{"formula": "Al4 As2 P1 Sb1", "sg": "R3m", "case": "at p = 6 GPa", "xc": "GFN1-xTB (tight binding)", "volume [A^3/atom]": 20.8}
{"formula": "Pb₃SnSe₄ (lead tin selenide)", "sg": "R3̄m", "case": "-2% (0001) biaxial strain", "xc": "DFT (PBEsol)", "volume [A^3/atom]": 27.3}
{"formula": "carbon dioxide (CO₂)", "sg": "R3̄m", "case": "at p = 1.5 GPa", "xc": "r2SCAN+D3(BJ)", "volume [A^3/atom]": 12.5, "experiment": "CO2 (Pa-3) at ambient pressure: volume = 14.82 Å³/atom (150 K, diffraction)"}
{"formula": "Sc₃C₂ (scandium carbide)", "sg": "P3̄m1", "case": "at p = 15 GPa", "xc": "r2SCAN+rVV10", "volume [A^3/atom]": 13.2}
{"formula": "NaPbSb (sodium lead antimonide)", "sg": "P6₃mc", "xc": "AM05", "volume [A^3/atom]": 32.3}
{"formula": "tantalum monoxide (TaO)", "sg": "P4/nmm", "xc": "DFT (PBEsol)", "volume [A^3/atom]": 11.3, "experiment": "TaO (Fm-3m): volume = 10.81 Å³/atom (diffraction)"}
{"formula": "LiZrPtGa intermetallic", "sg": "F4̄3m", "case": "+1.5% (001) biaxial strain", "xc": "optB88-vdW", "volume [A^3/atom]": 16.1}
{"formula": "Ba₃Y₄O₉ (barium yttrium oxide)", "sg": "R3", "xc": "r2SCAN meta-GGA", "remark": "doubtful", "volume [A^3/atom]": 17.1}
{"formula": "Ta5NbS6", "sg": "P-31m", "xc": "DFT-LDA", "volume [A^3/atom]": 14.7}
{"formula": "AgHg₂AlSe₄ (silver mercury aluminum selenide)", "sg": "I4̄2m", "xc": "SOGGA", "volume [A^3/atom]": 26.1}
{"formula": "HfZrGa intermetallic", "sg": "P6₃/mmc", "xc": "HSE06 hybrid DFT", "volume [A^3/atom]": 19.7}
{"formula": "SrMg2PAs", "sg": "P3m1", "xc": "DFT-LDA", "volume [A^3/atom]": 22.9}
{"formula": "Sc3Pt2Au", "sg": "P4/mmm", "xc": "r2SCAN meta-GGA", "volume [A^3/atom]": 18.3}
{"formula": "AuAlSe2", "sg": "Pccm", "xc": "PET-OMat-S+D3(BJ) (machine-learned potential)", "volume [A^3/atom]": 24.8}
{"formula": "Al1 As1 Ga1 Sb1", "sg": "Cc", "xc": "r2SCAN meta-GGA", "volume [A^3/atom]": 25.8}
{"formula": "Na₄LiI₅ (sodium lithium iodide)", "sg": "Immm", "xc": "HSE06 hybrid DFT", "volume [A^3/atom]": 32.7}
{"formula": "Al2 N1 P1", "sg": "P3m1", "case": "at p = 2.5 GPa", "xc": "DFT-LDA", "volume [A^3/atom]": 14.4}
{"formula": "Ga5N2As2Sb", "sg": "R3m", "xc": "SevenNet-0 (machine-learned potential)", "volume [A^3/atom]": 19.9}
{"formula": "carbon (C)", "sg": "Fd3̄m", "case": "-1.5% axial strain in the [110] direction", "xc": "r2SCAN meta-GGA", "volume [A^3/atom]": 5.6, "experiment": "unstrained C (Fd-3m): volume = 5.67 Å³/atom (303 K, diffraction)"}
{"formula": "Ca₂AlF₈ (calcium aluminum fluoride)", "sg": "C2/m", "xc": "DFT (PBEsol)", "volume [A^3/atom]": 12.6}
{"formula": "NbV₂Al₃ intermetallic", "sg": "C2/m", "xc": "SCAN+rVV10", "volume [A^3/atom]": 14.8}
{"formula": "Zr₂CoIr₃In₂ intermetallic", "sg": "C222", "case": "+2% (010) biaxial strain", "xc": "r2SCAN meta-GGA", "volume [A^3/atom]": 17.0}
{"formula": "C5 Sc8 Si1", "sg": "I4̄", "xc": "PET-OMat-S (machine-learned potential)", "volume [A^3/atom]": 15.7}
{"formula": "PbCl2-type calcium fluoride", "xc": "DFT-LDA", "volume [A^3/atom]": 11.4, "experiment": "CaF2 (Fm-3m): volume = 13.59 Å³/atom (298 K, diffraction)"}
{"formula": "Al1 Se3 Te1 Tl1 Zn1", "sg": "P1", "case": "-1.5% (001) biaxial strain", "xc": "DFT (PBEsol)", "volume [A^3/atom]": 26.6}
{"formula": "BaLaCoO₄ (barium lanthanum cobalt oxide)", "sg": "I4mm", "xc": "mBEEF", "volume [A^3/atom]": 14.4}
{"formula": "Ca₂RuRhGe₂ (calcium ruthenium rhodium germanide)", "sg": "P4̄m2", "xc": "revTPSS", "volume [A^3/atom]": 20.0}
{"formula": "Ba1 Cr1 O6 Sr1 Ta1", "sg": "F4̄3m", "xc": "SevenNet-l3i5 (machine-learned potential)", "remark": "not the ground state", "volume [A^3/atom]": 13.2}
{"formula": "Po3 S1 Sr4", "sg": "Pm3̄m", "xc": "PET-MAD-S 1.6 (machine-learned potential)", "volume [A^3/atom]": 36.8}
{"formula": "Co4Ni", "sg": "Immm", "case": "+2.4% biaxial strain in the (100) plane", "xc": "PET-OMat-S (machine-learned potential)", "volume [A^3/atom]": 11.2}
{"formula": "Al7 As2 Sb5", "sg": "R3m", "xc": "r2SCAN meta-GGA", "volume [A^3/atom]": 27.5}
{"formula": "IrPtNiAl₃ intermetallic", "sg": "P4mm", "xc": "vdW-DF3-opt2", "volume [A^3/atom]": 13.3}